DFT results

r2SCAN meta-GGA gives Cs2Te3 [Cmc21, no. 36] a volume of 47.0 Å³ per atom. r2SCAN meta-GGA predicts that Ca5Ag2Bi [I4/mcm, no. 140] has a volume of 30.5 Å³ per atom. r2SCAN+U predicts that Rh2O3(II)-type Fe2O3 [Pbcn, no. 60] has a volume of 9.9 Å³ per atom. In the lab, Fe2O3 (R-3c) shows a volume of 10.06 Å³/atom (diffraction). r2SCAN meta-GGA gives SmFeCo [Imma] a volume of 16.6 Å³ per atom. r2SCAN meta-GGA predicts that Ti3Ga3C [Fd-3m, no. 227] has a volume of 14.0 Å³ per atom. r2SCAN meta-GGA gives Au3SnAs7 [P21/m, no. 11] a volume of 22.9 Å³ per atom. r2SCAN+rVV10 gives pyrochlore Y2Ti2O7 [Fd-3m, no. 227] a volume of 11.6 Å³ per atom. In the lab, it shows a volume of 11.70 Å³/atom (293 K, diffraction). r2SCANh gives ZnAlON [Pca21, no. 29] a volume of 10.9 Å³ per atom. vdW-DF-cx gives MoSn2 [P6222] a volume of 20.5 Å³ per atom. r2SCAN+rVV10 gives YAgTe2 [P-421m, no. 113] a volume of 29.4 Å³ per atom. GGA-PBEsol gives Ba2Rh3 [P-3m1, no. 164] a volume of 30.9 Å³ per atom. r2SCAN meta-GGA gives Na2Sr2Si5O13 [P-1, no. 2] a volume of 13.6 Å³ per atom. r2SCANh gives La3FeO6 [Cmc21, no. 36] a volume of 15.8 Å³ per atom. r2SCAN+rVV10 predicts that MgNiIn4 [Cmcm] has a volume of 21.2 Å³ per atom. HSE06+D3 gives chalcopyrite CdGeP2 [I-42d] a volume of 21.6 Å³ per atom. Experimentally, it has a volume of 22.15 Å³/atom (diffraction). r2SCANh predicts that alpha-Ga4GeO8 [C2/m, no. 12] has a volume of 10.8 Å³ per atom. Experimentally, it has a volume of 10.84 Å³/atom (diffraction). r2SCAN meta-GGA gives TlLaS2 [R-3m, no. 166] a volume of 29.4 Å³ per atom. r2SCAN+rVV10 gives Ca2Sb2O7 [Imma] a volume of 12.6 Å³ per atom. Experiment gives Ca2Sb2O7 (Fd-3m) a volume of 12.27 Å³/atom (diffraction). r2SCAN meta-GGA gives Mg3Pt12Sb [P4/mmm, no. 123] a volume of 15.5 Å³ per atom. r2SCAN meta-GGA gives BaBe2(BO3)2 [Fddd, no. 70] a volume of 10.9 Å³ per atom. In the lab, it shows a volume of 10.89 Å³/atom (diffraction). revTPSS predicts that ZrNbNi6 [P-6m2, no. 187] has a volume of 12.2 Å³ per atom. r2SCAN meta-GGA predicts that Sc3V2Si3 [P63/mcm, no. 193] has a volume of 16.6 Å³ per atom. r2SCAN meta-GGA gives YPtGe [Pnma, no. 62] a volume of 19.4 Å³ per atom. r2SCAN meta-GGA gives Sr2Ni5Zn5 [Pmmm] a volume of 15.8 Å³ per atom. r2SCAN meta-GGA gives Ca4Bi2O [I4/mmm, no. 139] a volume of 26.4 Å³ per atom. PBE0 predicts that Zr3GeO8 [I-42m] has a volume of 10.9 Å³ per atom. As measured, Zr3GeO8 (I-42m) has a volume of 10.91 Å³/atom (diffraction). HSE06 hybrid DFT predicts that pyrochlore Bi2Sn2O7 [Fd-3m] has a volume of 13.5 Å³ per atom. r2SCAN meta-GGA gives L12 Fe3Ga a volume of 12.1 Å³ per atom. Experiment gives it a volume of 12.67 Å³/atom (diffraction). HSE06 hybrid DFT predicts that Cs3BAs2 [C2/c, no. 15] has a volume of 40.1 Å³ per atom. r2SCAN meta-GGA gives MgHg2Se3 [Imm2, no. 44] a volume of 28.3 Å³ per atom. r2SCAN meta-GGA gives SrAuSi3 [I4mm] a volume of 19.4 Å³ per atom. r2SCAN+rVV10 gives monoclinic TaS3 [P21/m, no. 11] a volume of 18.7 Å³ per atom. In experiments on TaS3 (P21/m), the volume is 18.56 Å³/atom (diffraction).